cubic Li (Im-3m), bcc starting configuration by PBEsol => a-axis lattice constant 3.426 Å, mass per unit volume 0.573 g/cc, average nearest-neighbor distance ⟨d_NN⟩ 2.967 Å, shortest interatomic distance involving Li 2.967 Å [experiment: a = 3.5 Å (bcc, 298 K), density = 0.53 g/cm³ (bcc, 298 K)]
GeSi3 (P3m1) by SCAN => hole effective mass (harmonic mean over directions) 0.218 m₀
NaCl-type CaSe, under uniaxial strain of +2.25% in the [001] direction by PBE => hole effective mass (harmonic mean over directions) 0.406 m₀, strain-induced change in total energy 3.762 meV atom⁻¹, uniaxial stress (tension positive) 1.920 GPa
tetragonal AgLiCl2 (P4/mmm) by PBEsol => mass per unit volume 4.050 g/cc, average nearest-neighbor distance ⟨d_NN⟩ 2.670 Å, mean nearest-neighbour (NN) distance of silver for a coordination number of 6 2.670 Å, mean nearest-neighbour (NN) distance of lithium for a coordination number of 6 2.670 Å
chalcopyrite ZnSiAs2 (I-42d) by HSE06@PBE => theoretical E_g (direct) 1.755 eV [experiment: smallest direct gap = 2.13 eV (300 K, A transition, electroreflectance)]
epsilon-TiH2 (I4/mmm) by PBEsol => 300 K lattice-scattering resistivity in the basal plane 24.33 μΩ cm, ρ_ph(300 K) along c 22.14 μΩ cm, electron-phonon coupling strength λ 0.249, electron mean free path at 300 K 7.380 nm [experiment: TiH2 (Fm-3m): resistivity = 71 μΩ cm (polycrystal, 298 K, AC impedance at 10 Hz)]
tetragonal RuO2 (P4_2/mnm), under uniaxial strain of +1.5% in the [110] direction by SevenNet-0 (machine-learned potential) => atomic volume 10.9 Å³/atom [experiment: unstrained RuO2 (P42/mnm): volume = 10.46 Å³/atom (diffraction)]
zinc blende AlP (F-43m), -0.8% (110) biaxial strain by GW (G0W0@LDA) => theoretical E_g (direct) 4.018 eV [experiment: unstrained AlP (zincblende, F-43m): smallest direct gap = 3.63 eV (at zone centre, extrapolated to 0 K)]
zinc blende CdS, +1.5% (110) biaxial strain by PBEsol on HSE06 bands + SOC => electron mobility averaged over all directions at 300 K 379.5 cm2/V·s, mean electron mobility in the plane of strain at 300 K 388.1 cm2/V·s, 300 K electron mobility, perpendicular to the plane of strain 362.2 cm2/V·s, hole mobility μ_h at 300 K (averaged over directions) 41.55 cm2/V·s, hole mobility at 300 K averaged over directions in the strained plane 23.26 cm2/V·s, hole mobility μ_h normal to the plane of strain at 300 K 78.12 cm2/V·s [experiment: unstrained CdS (sphalerite, F-43m): electron mobility = 20 cm²/(V s); unstrained CdS (wurtzite, P63mc): hole mobility = 50 cm²/(V s) (300 K)]
InN, -1.6% (0001) biaxial strain by PBEsol => isotropic shear modulus μ (Hill approximation) 52.91 GPa, Hill Young's modulus E_H 141.8 GPa, C11 224.2 GPa, C12 119.6 GPa, C13 97.57 GPa, C33 252.2 GPa [experiment: InN (P63mc): C11 = 225 GPa (film, grazing-incidence inelastic x-ray scattering), C13 = 108 GPa (film, grazing-incidence inelastic x-ray scattering), C33 = 265 GPa (film, grazing-incidence inelastic x-ray scattering); unstrained InN (wurtzite, P63mc): C12 = 104 GPa (300 K)]
rhombohedral ordered Mg0.5Zn0.5Se (R3m) by PBEsol => n_∞ (orientational average) 2.452
B3N2P (I-4m2), +1% biaxial strain in the (100) plane by HSE06@PBE => theoretical band-gap energy 2.02 eV